{"formula": "calcium lanthanum palladium arsenide (CaLaPd2As2)", "sg": "P-3m1, no. 164", "xc": "SevenNet-0 (machine-learned potential)", "remark": "without LO-TO splitting", "ω_max(Γ) [cm⁻¹]": 176}
{"formula": "Ti2PtPd", "sg": "Cmmm", "xc": "MACE-MPA-0 (machine-learned potential)", "polycrystalline shear modulus in the Voigt-Reuss-Hill approximation [GPa]": 53.47, "VRH Young's modulus [GPa]": 145.7, "Voigt-Reuss-Hill Poisson ratio ν_VRH": 0.362, "longitudinal sound speed in the polycrystalline material [km/s]": 4.839, "transverse acoustic velocity vT in polycrystalline form [km/s]": 2.250, "elastic-constant Debye temperature TD [K]": 301.8}
{"formula": "InAl4As4Sb", "sg": "R3m, no. 160", "xc": "r2SCAN", "harmonic mean of the directional hole effective masses [m₀]": 0.265}
{"formula": "In3GaN2SbAs", "sg": "Cm", "xc": "r2SCAN", "remark": "doubtful: differences from other cells or methods may come from unequal k-meshes, smearings or other settings", "max. Γ phonon freq. (computed cell) [cm⁻¹]": 522.4}
{"formula": "HfScTa2Ga2", "sg": "Imma", "xc": "HSE06", "E_f [eV atom⁻¹]": -0.42}
{"formula": "orthorhombic CsPbBr3", "case": "ε_[100] = +1.2%, uniaxial", "xc": "r2SCAN", "volume [A^3/atom]": 38.6, "observed": "unstrained CsPbBr3 (Pnma): volume 39.66 Å³/atom (293 K, diffraction)"}
{"formula": "lanthanum nickel copper germanide (La2NiCuGe2)", "sg": "P-6m2, no. 187", "xc": "r2SCAN", "E_f [eV atom⁻¹]": -0.75}
{"formula": "intermetallic MgSn2Bi2", "sg": "Cmc21, no. 36", "xc": "r2SCAN", "remark": "doubtful: it relaxed to a cell whose proportions differ from the given one's by over 8%", "D(E) averaged from about 0.2 eV below to about 0.2 eV above EF [states/eV per atom]": 0.321}
{"formula": "intermetallic MoCuAl4", "sg": "P4/mmm, no. 123", "xc": "MGGAC", "D(E) averaged from about 0.2 eV below to about 0.2 eV above EF [states/eV per atom]": 0.440}
{"formula": "zirconium boride (Zr2B)", "sg": "R3m, no. 160", "xc": "LDA", "D(E) averaged from about 0.2 eV below to about 0.2 eV above EF [states/eV per atom]": 0.828}
{"formula": "calcium silver germanide (CaAg2Ge)", "sg": "R-3m, no. 166", "xc": "PET-OMAD-S (machine-learned potential)", "polycrystalline shear modulus in the Voigt-Reuss-Hill approximation [GPa]": 22.45, "VRH Young's modulus [GPa]": 58.30, "stiffness matrix element C11 [GPa]": 130.3, "stiffness matrix element C12 [GPa]": 51.60, "stiffness matrix element C13 [GPa]": 33.67, "stiffness matrix element C33 [GPa]": 37.04}
{"formula": "RbBaSrTlI6", "sg": "R3", "xc": "PET-OMAD-S+D3(BJ) (machine-learned potential)", "remark": "doubtful: it relaxed to a cell whose proportions differ from the given one's by over 8%", "elastic-constant Debye temperature TD [K]": 70.24}
{"formula": "radium calcium selenide (RaCaSe2)", "sg": "R-3m, no. 166", "xc": "HSE06", "calculated Eg [eV]": 2.80}
{"formula": "SrMgZn2Ga", "sg": "Imm2", "xc": "PET-OMAD-S (machine-learned potential)", "remark": "without LO-TO splitting", "ω_max(Γ) [cm⁻¹]": 241}
{"formula": "Ba4Sr2Se3Te3", "sg": "P-1, no. 2", "xc": "r2SCAN", "average bond length from Sr to its 6 closest atoms [Å]": 3.319}
{"formula": "intermetallic SrRh2Zn", "sg": "R-3m, no. 166", "xc": "optPBE-vdW", "lowest zone-centre optic mode frequency (negative when imaginary) [cm⁻¹]": 49.10}
{"formula": "Ga4AlN2Sb3", "sg": "R3m, no. 160", "xc": "r2SCAN+SOC", "volume [A^3/atom]": 21.4}
{"formula": "LiCa2NSe", "sg": "P4/mmm, no. 123", "xc": "PBEsol", "remark": "without LO-TO splitting", "ω_max(Γ) [cm⁻¹]": 571}
{"formula": "intermetallic PdCu2In", "sg": "P4/mmm, no. 123", "xc": "r2SCAN", "remark": "without LO-TO splitting", "ω_max(Γ) [cm⁻¹]": 206}
{"formula": "CaAgGaAl2", "sg": "I4mm", "xc": "SCAN+rVV10", "E_f [eV atom⁻¹]": -0.44}
{"formula": "TaMoRuPt", "sg": "Ama2", "xc": "SevenNet-0 (machine-learned potential)", "volume [A^3/atom]": 15.9}
{"formula": "magnesium mercury zinc sulfide (MgHgZn2S4)", "sg": "P-4m2, no. 115", "xc": "r2SCAN", "E_f [eV atom⁻¹]": -0.95}
{"formula": "Sc3InGa2N6", "sg": "Pmmm", "xc": "HSE06", "calculated Eg [eV]": 1.32}
{"formula": "zinc nitride (ZnN6)", "sg": "C2, no. 5", "case": "(001) plane strained biaxially by -1.6%", "xc": "r2SCAN", "strain-induced change in total energy [meV/atom]": 1.126, "mean in-plane stress σ∥ (positive = tensile) [GPa]": -0.813}
{"formula": "Cd2ZnSe2Te", "sg": "Imm2, no. 44", "xc": "PBEsol", "max. Γ phonon freq. (computed cell) [cm⁻¹]": 195.9}
{"formula": "Mg2In3GaO8", "sg": "R-3m", "case": "-2.4% biaxial strain in the (11-20) plane", "xc": "r2SCAN", "volume [A^3/atom]": 11.8}
{"formula": "magnesium cadmium mercury telluride (Mg2CdHgTe4)", "sg": "P3m1, no. 156", "case": "+2% (0001) biaxial strain, out-of-plane dimension fixed", "xc": "HSE06", "calculated lowest direct bandgap [eV]": 1.209, "strain-induced change in total energy [meV/atom]": 7.452, "mean in-plane stress σ∥ (positive = tensile) [GPa]": 1.655}
{"formula": "indium aluminum phosphide (In2Al3P5)", "sg": "I-4m2, no. 119", "case": "external pressure of 3 GPa", "xc": "HSE06", "volume [A^3/atom]": 21.7}
{"formula": "A15 Ta3Au", "sg": "Pm-3n", "case": "+0.5% uniaxial strain along [001]", "xc": "PBEsol", "lowest zone-centre optic mode frequency (negative when imaginary) [cm⁻¹]": 72.79}
{"formula": "cadmium mercury zinc selenide (CdHgZn5Se7)", "sg": "R3m, no. 160", "xc": "Stillinger-Weber (force field)", "volume [A^3/atom]": 24.1}
{"formula": "intermetallic CaMgAgY", "sg": "F-43m, no. 216", "case": "ε_[110] = +3.6%, uniaxial", "xc": "PET-OMat-S (machine-learned potential)", "remark": "without LO-TO splitting", "ω_max(Γ) [cm⁻¹]": 222}
{"formula": "Ta3Ti3CN2", "sg": "P3m1, no. 156", "xc": "PBEsol", "bulk resistivity at room temperature [μΩ·cm]": 86.5}